DFT results

| Formula | Space group | Case | lab value | Theory | Remark | Result |
|---|---|---|---|---|---|---|
| La-Ga compound LaGa$_{2}$ | P6/mmm, hexagonal | (10$\bar{1}$1) facet, 5.7 Å slab | - | PBE | - | work function Φ 2.6 eV |
| lead zirconium titanium oxide (Pb$_{3}$ZrTi$_{2}$O$_{9}$) | Pm, monoclinic | Zr$_{\mathrm{Ti}}^{0}$ (5-fold site), 30 atoms per supercell, pure elements as reference | - | PBEsol | - | formation enthalpy -0.6 eV |
| orthorhombic GeSe | - | freestanding sheet, 2-layer stack | - | PBE | - | average electron effective mass 0.16 m_e |
| Mg3ZnO4 | Pm-3m | Al substituting for Zn, 1 in 4 | - | r2SCAN | - | unit-cell parameter a 4.230 Å; mean dopant-site bond length (CN = 6) 1.940 Å; ΔV$_{atom}$/V$_{atom}$ 0.797 % |
| Li2HfWO6 | R3 | Pb substituting for Li (3-fold site), 1 in 8 | - | PBE | doubtful | net μ$_{spin}$ per cell 0.177 μ_B; largest local spin magnetic moment μ$_{spin}$ 0.043 μ_B |
| Co-Al compound Co$_{2}$Al$_{3}$ | C2/m, monoclinic | - | - | PET-OMat-S (machine-learned potential) | - | enthalpy of formation -0.4 eV/atom |
| HfIr3 | - | (111) film, about 9 Å thick | - | revPBE | - | work function Φ 4.3 eV |
| titanium oxide (TiO$_{2}$) | P6$_{4}$22, hexagonal | - | TiO2 (phase not stated): band gap 3.2 eV (pure) | HSE06 | - | theoretical widest gap in the density of states around E$_{F}$ 5.004 eV; theoretical energy gap between occupied and unoccupied states 5.004 eV |
| Ir-V compound IrV | - | (110) slab, with a thickness of about 8 Å | - | PBE | - | density of electronic states g(E) within roughly 0.2 eV on either side of the Fermi level 1.311 states/eV per atom |
| strontium gallium vanadium oxide (Sr$_{2}$GaVO$_{6}$) | Fm$\bar{3}$m, cubic | Ga$_{\mathrm{V}}^{0}$, 40 atoms per supercell, pure elements as reference | - | LDA | doubtful: it includes the strain energy of another functional's geometry | formation enthalpy 5.2 eV |
| MnP-type NiGe | - | - | - | PBE | - | density of electronic states g(E) within roughly 0.4 eV on either side of the Fermi level 0.307 states/eV per atom |
| AlVRe2 | F-43m | - | - | PBEsol | - | mass density 13.38 g cm⁻³; average nearest-neighbour interatomic distance 2.628 Å; unit-cell parameter a 6.069 Å; Re–neighbour distance averaged over the 8 closest atoms 2.628 Å; V–neighbour distance averaged over the 8 closest atoms 2.628 Å |
| titanium molybdenum nitride (TiMoN$_{2}$) | P$\bar{6}$m2, hexagonal | (11$\bar{2}$0) facet, 4.3 Å slab | - | PBE | - | average nearest-neighbour interatomic distance 2.040 Å; slab thickness d between the centres of the outermost atoms 2.701 Å; shortest interatomic contact 1.995 Å |
| Te-I(0001) surface | - | 6.0 Å slab | - | PBEsol | - | γ$_{surf}$ 0.2 J/m² |
| ordered Ga$_{0.8}$Al$_{0.2}$P$_{0.2}$As$_{0.8}$ | Imm2, orthorhombic | - | - | r2SCAN | - | enthalpy of formation -0.5 eV/atom |
| Mn(001) surface | Fm$\bar{3}$m, cubic | 10.5 Å slab | - | PBE | doubtful | average nearest-neighbour interatomic distance 2.438 Å; slab thickness d between the centres of the outermost atoms 8.602 Å; shortest interatomic contact 2.417 Å |
| Zn2SiO4 | I-42d | (110) surface, 9.9 Å film | - | SevenNet-0 (machine-learned potential) | - | γ$_{surf}$ 0.8 J/m² |
| Zn3SeS2 | Imm2 | - | - | r2SCAN | - | atomic volume 21 Å³/atom |
| NaBO2 | P21/c | - | - | PBEsol | - | theoretical electronic band gap 4.2 eV |
| magnesium zinc oxide (Mg$_{5}$Zn$_{2}$O$_{7}$) | C2/m, monoclinic | (001) facet, 13.2 Å slab | - | PBEsol | - | conduction band minimum below the vacuum level 2.5 eV |
| Co-Fe compound CoFe | R$\bar{3}$m, rhombohedral | (11$\bar{2}$0) facet, 6.4 Å slab | - | MACE-MPA-0 (machine-learned potential) | - | γ$_{surf}$ 2.3 J/m² |
| WP | P-6m2 | (11-20) surface, 11.2 Å film | - | PBEsol | - | work function Φ 4.7 eV |
| Ga$_{2}$NP(100) surface | Pmn2$_{1}$, orthorhombic | 7.0 Å slab | - | PBEsol | - | γ$_{surf}$ 0.6 J/m² |
| marcasite FeS$_{2}$ | Pnnm, orthorhombic | Vac$_{\mathrm{Fe}}^{0}$, 24 atoms/cell | - | r2SCAN | - | theoretical widest gap in the density of states around E$_{F}$ 0.630 eV; theoretical energy gap between occupied and unoccupied states 0.000 eV |
| tantalum niobium carbide (TaNb$_{2}$C$_{3}$) | Immm, orthorhombic | - | - | vdW-DF-cx | - | theoretical electronic band gap 0.0 eV |
| WGeSi | I4mm | (110) surface, 9.2 Å film | - | vdW-DF | doubtful | density of electronic states g(E) within roughly 0.2 eV on either side of the Fermi level 0.553 states/eV per atom |
| Co-Ru compound CoRu | P4/mmm, tetragonal | (110) facet, 7.2 Å slab | - | PBE | - | work function Φ 4.6 eV |
| copper zirconium phosphide (Cu$_{2}$ZrP$_{2}$) | P$\bar{3}$m1, trigonal | (0001) facet, 18.3 Å slab | - | MS2 | - | work function Φ 4.6 eV |
| MoSi2C3 | P3m1 | - | - | PBE | - | unit-cell parameter a 3.110 Å; c 8.101 Å |
| Nb-W-Mo compound Nb$_{2}$WMo$_{2}$ | R$\bar{3}$m, rhombohedral | (0001) facet, 9.2 Å slab | - | PBEsol | - | γ$_{surf}$ 3.5 J/m² |
| stishovite (SiO2) | P42/mnm | (100) surface, 6.4 Å film | bulk SiO2 (P42/mnm): optical gap 8.75 eV (single crystal, 290 K, optical absorption threshold) | HSE06@PBE | - | theoretical E$_{g}$^dir 6.526 eV |
| Cu3HgC | R-3m | Au substituting for Hg, 1 in 7 | - | PET-OMAD-S (machine-learned potential) | - | substitution energy E$_{sub}$ -0.2 eV |